Simulation summary

When LaCN2F [Cmcm, No. 63] is calculated with PET-MAD-S 1.6 (machine-learned potential), the average volume per atom is 13.4 Å^3/atom.
When AlB7Sb8 [Imm2, No. 44] is calculated with PET-OMat-S (machine-learned potential), the average volume per atom is 20.9 Å^3/atom.
When PtNi2CuRu4 [P4mm] is calculated with DFT-r2SCAN, the average volume per atom is 12.8 Å^3/atom.
We ran r2SCAN+D3(BJ) on Al3PAs2 [C2/m, No. 12] and found that its average volume per atom is 17.2 Å^3/atom.
When ScOCl [Pmmn, No. 59] is calculated with DFT (LDA), the average volume per atom is 17.3 Å^3/atom.
When SrLaCo [Cmcm, No. 63] is calculated with vdW-DF2 (remark: doubtful: it relaxed to a cell whose proportions differ from the given one's by over 8%), the average volume per atom is 33.0 Å^3/atom.
We ran PET-OMAD-S (machine-learned potential) on Rb2NbCl6 [Fm-3m, No. 225] and found that its average volume per atom is 27.4 Å^3/atom.
When La2Pd6B [P-3m1, No. 164] is calculated with SevenNet-0 (machine-learned potential), the average volume per atom is 18.1 Å^3/atom.
We ran DFT-HSE06 on Rb2Hg3Sn2S8 [P-1, No. 2] (remark: doubtful: it relaxed to a cell whose proportions differ from the given one's by over 8%) and found that its average volume per atom is 31.5 Å^3/atom.
When WO2 [Fm-3m, No. 225] is calculated with DFT-r2SCAN, the average volume per atom is 9.8 Å^3/atom. Measurements on WO2 (P21/c) find a volume of 11.09 Å³/atom (diffraction).
We ran DFT-HSE06 on VWCo2Ge2 [Pmn2_1, No. 31] and found that its average volume per atom is 12.7 Å^3/atom.
We ran PET-OMat-S (machine-learned potential) on Sc2Y2As2BiSb [Pm] and found that its average volume per atom is 25.5 Å^3/atom.
When Cs2HgF4 [I4/mmm, No. 139] is calculated with SevenNet-l3i5 (machine-learned potential), the average volume per atom is 23.6 Å^3/atom.
We ran DFT-r2SCAN on AlZrSe [P4/nmm, No. 129] and found that its average volume per atom is 20.7 Å^3/atom.
We ran DFT-r2SCAN on WPt2 [P6/mmm] and found that its average volume per atom is 15.4 Å^3/atom.
We ran DFT-PBEsol on CaPtH4 [Immm, No. 71] and found that its average volume per atom is 10.4 Å^3/atom.
We ran SevenNet-l3i5 (machine-learned potential) on Tl2CrFI3 [Immm, No. 71] and found that its average volume per atom is 32.9 Å^3/atom.
When BaSrAs4F16 [C2/m, No. 12] is calculated with SevenNet-l3i5+D3(BJ) (machine-learned potential), the average volume per atom is 15.2 Å^3/atom.
We ran DFT-r2SCAN on La2Zn2CdGa2 [C2/m, No. 12] and found that its average volume per atom is 22.5 Å^3/atom.
We ran PET-OMat-S (machine-learned potential) on Zr2Ta3NbN2 [P4mm] and found that its average volume per atom is 15.5 Å^3/atom.
When La2Pt8NiPd [P-6m2, No. 187] is calculated with WC, the average volume per atom is 17.9 Å^3/atom.
We ran DFT-r2SCAN on Cs2Pt3S4 [Fmmm] and found that its average volume per atom is 27.4 Å^3/atom. In the lab, it shows a volume of 26.22 Å³/atom (diffraction).
When BeZnGe2As4 [I-4, No. 82] is calculated with DFT-PBEsol, the average volume per atom is 21.0 Å^3/atom.
We ran DFT-PBEsol on Pb3SnS3Se [R3m, No. 160] and found that its average volume per atom is 25.8 Å^3/atom.
When Mo3Te2Se4 [Cm, No. 8] is calculated with rev-vdW-DF2, the average volume per atom is 22.2 Å^3/atom.
We ran PET-OMat-S (machine-learned potential) on Cu [R-3m] and found that its average volume per atom is 11.8 Å^3/atom. In the lab, Cu (Fm-3m) shows a volume of 11.60 Å³/atom (diffraction).
We ran DFT-PBEsol on TiV3Cr8 [P-4m2, No. 115] and found that its average volume per atom is 12.3 Å^3/atom.
When Rh2CuAl [Fm-3m, No. 225] is calculated with DFT-r2SCAN, the average volume per atom is 13.0 Å^3/atom.
We ran SOGGA on Pt3RhAl4 [Im-3m, No. 229] and found that its average volume per atom is 13.9 Å^3/atom.
When Cu2In2TeSeS2 [P1, No. 1] is calculated with B3LYP+SOC, the average volume per atom is 25.9 Å^3/atom.
We ran Stillinger-Weber (force field) on Cd2SeS [Cmmm, No. 65] and found that its average volume per atom is 28.7 Å^3/atom.
When Tl2TiCl2Br4 [C2/m] is calculated with PET-MAD-S 1.6 (machine-learned potential), the average volume per atom is 29.6 Å^3/atom.